DFT results

| Formula | Symmetry | Functional | Theoretical E$_g$ [eV] | expt. |
|---|---|---|---|---|
| chalcopyrite-ordered GaSb$_{0.5}$As$_{0.5}$ | - | HSE | 1.07 | GaSb0.5As0.5 (alloy, F-43m): band gap 0.81 eV |
| K2Ge2O3 | I213 | HSE | 2.42 | - |
| Sr3MgSi2O8 | C2/c | HSE | 6.58 | Sr3MgSi2O8 (monoclinic P21/a, P21/c): band gap 5.96 eV (powder, diffuse reflectance spectroscopy) |
| zirconium aluminum silicide Zr$_2$Al$_5$Si | P$\bar{4}$m2 | r²SCAN | 0.00 | - |
| InCdAsS | R3m | HSE06+D3 | 1.00 | - |
| PbBi2Te2Se2 | R-3m | HSE06+D3 | 0.44 | - |
| ordered Hg$_{0.5}$Zn$_{0.5}$Te | Pna2$_1$ | r²SCAN+rVV10 | 0.64 | - |
| LaSbSiO6 | P-6c2 | HSE | 5.69 | - |
| GeAs$_2$Se$_3$ | P4$_1$2$_1$2 | HSE | 1.66 | - |
| epsilon-CoSi | - | r²SCAN | 0.00 | - |
| beryllium gallium sulfide BeGa$_2$S$_4$ | I$\bar{4}$ | G0W0 with spin-orbit coupling | 4.41 | - |
| ordered Ga$_{0.25}$Al$_{0.75}$N | Pmn2$_1$ | G0W0 with spin-orbit coupling | 5.59 | Ga0.25Al0.75N (alloy, wurtzite, P63mc): band gap 5.25 eV (film, 300 K, deep-UV photoluminescence) |
| TaBiTeO$_6$ | Pna2$_1$ | HSE | 4.21 | - |
| calcium indium oxide CaIn$_2$O$_4$ | Fd$\bar{3}$m | r²SCANh | 3.45 | CaIn2O4 (Pnma): band gap 3.2 eV (powder, approximate, RuO2-loaded photocatalyst) |
| lithium tantalum oxide Li$_4$Ta$_2$O$_7$ | P$\bar{1}$ | HSE | 5.59 | - |
| GeS$_2$ | Cmc2$_1$ | DD-r²SCANH with spin-orbit coupling | 2.91 | GeS2 (amorphous): optical gap 3.2 eV (298 K, approximate) |
| beryllium aluminum hafnium nitride BeAl$_2$HfN$_4$ | Pc | DD-r²SCANH with spin-orbit coupling | 5.55 | - |
| Y$_2$CF$_2$ | P$\bar{3}$m1 | DD-RSH-CAM with spin-orbit coupling | 2.30 | - |
| Ru$_2$SiS$_4$ | Fd$\bar{3}$m | HSE | 0.46 | - |
| CdAg$_2$SiTe$_4$ | I$\bar{4}$2m | HSE | 1.11 | - |
| Be$_4$Ba$_3$Si$_4$B$_4$O$_{21}$ | Pmn2$_1$ | r²SCAN | 7.03 | - |
| HgBe4Te4 | R3m | r²SCAN | 1.06 | - |
| strontium copper oxide SrCu$_2$O$_3$ | Cmmm | r²SCAN+U | 1.68 | - |
| ScC$_2$O$_4$N$_2$H$_4$F | P4/n | HSE | 6.19 | - |